Computed values

compound	symmetry	system	functional	remark	result	observed
ThTiB4	Cmmm	-	PBEsol	-	DOS within ~0.4 eV of E$_F$ 0.332 states/eV per atom; Hill-averaged shear modulus G$_H$ 186.5 GPa; Young's modulus E in the Hill approximation 432.2 GPa; ν$_H$ 0.159; polycrystalline longitudinal elastic wave velocity v$_l$ 7.575 km/s; polycrystalline shear wave velocity 4.825 km/s	-
chalcopyrite silver aluminum ditelluride	-	-	PBE	doubtful	static relative permittivity 10.9	-
MgTl$_3$	P6$_3$/mmc	-1.5% uniaxial strain parallel to [11$\bar{2}$0]	PBE	-	average volume per atom 29.2 Å^3/atom	-
2H-gallium monoarsenide	-	(10$\bar{1}$0) in-plane biaxial strain of +2%	PBEsol+D3	without LO-TO splitting	maximum zone-center phonon frequency (no LO-TO splitting) 266 cm-1	GaAs (P63mc): highest zone-centre phonon 267 cm⁻¹ (nanostructure, Raman scattering at room temperature)
Ti$_3$La$_2$Li$_2$O$_{10}$	I4/mmm	(110) in-plane biaxial strain of -1%	PET-OMat-S (machine-learned potential)	-	average volume per atom 11.6 Å^3/atom	-
Pt3Bi2Se2	I213	-1% uniaxial strain along [110]	PBE	-	DOS within ~0.4 eV of E$_F$ 0.277 states/eV per atom; strain energy E$_s$ 0.235 meV per atom; axial stress under uniaxial loading (tensile positive) -0.319 GPa	-
ordered Mg$_{0.125}$Zn$_{0.875}$O	R3m	-1.5% (10$\bar{1}$0) biaxial strain, out-of-plane dimension fixed	PBE	-	average nearest-neighbor distance 1.980 Å; shortest Mg–neighbor distance in the first coordination shell 1.966 Å; d$_{max}$ from Mg to its first coordination shell 1.970 Å	-
LaTaO4	P2/c	-1% uniaxial strain along [001]	PBE0	-	calculated E$_{gap}$ 6.28 eV	-
TaBiSe$_4$	P$\bar{6}$m2	(0001) in-plane biaxial strain of +1.5%	PBE+D3(BJ)	-	strain component in the direction normal to (0001) -1.204 %	-
VTiC$_2$	R$\bar{3}$m	-	LAK	-	DOS within ~0.2 eV of E$_F$ 0.412 states/eV per atom; ⟨v$_F$⟩ 4.281 10⁵ m/s	-
Mg$_6$S$_2$Se$_3$Te	P3m1	-	PBEsol	-	harmonic mean of the directional hole effective masses 0.469 m_0; Hill-averaged shear modulus G$_H$ 14.76 GPa; Young's modulus E in the Hill approximation 40.16 GPa; single-crystal elastic constant C11 70.27 GPa; single-crystal elastic constant C12 40.41 GPa	-
CdCaCl$_4$	C2/m	-	r²SCAN	doubtful	harmonic mean of the directional hole effective masses 1.528 m_0	-
GeBi$_2$Te$_4$	-	nanosheet, uniaxially strained by +2% along a shortest lattice vector	r²SCAN	doubtful	conduction band minimum below the vacuum level 4.32 eV	-
SnZrPb$_2$O$_6$	I4/m	pressurized to 16 GPa	HSE06@PBE	-	calculated E$_{gap}$ 3.21 eV	-
Ge2VBiS5	P3m1	at 6 GPa	LDA+U	-	net magnetic moment μ 0.22 Bohr magnetons per atom	-
TlSe-type thallium monosulfide	-	-	PBE	-	average volume per atom 28.0 Å^3/atom	volume 25.76 Å³/atom (diffraction)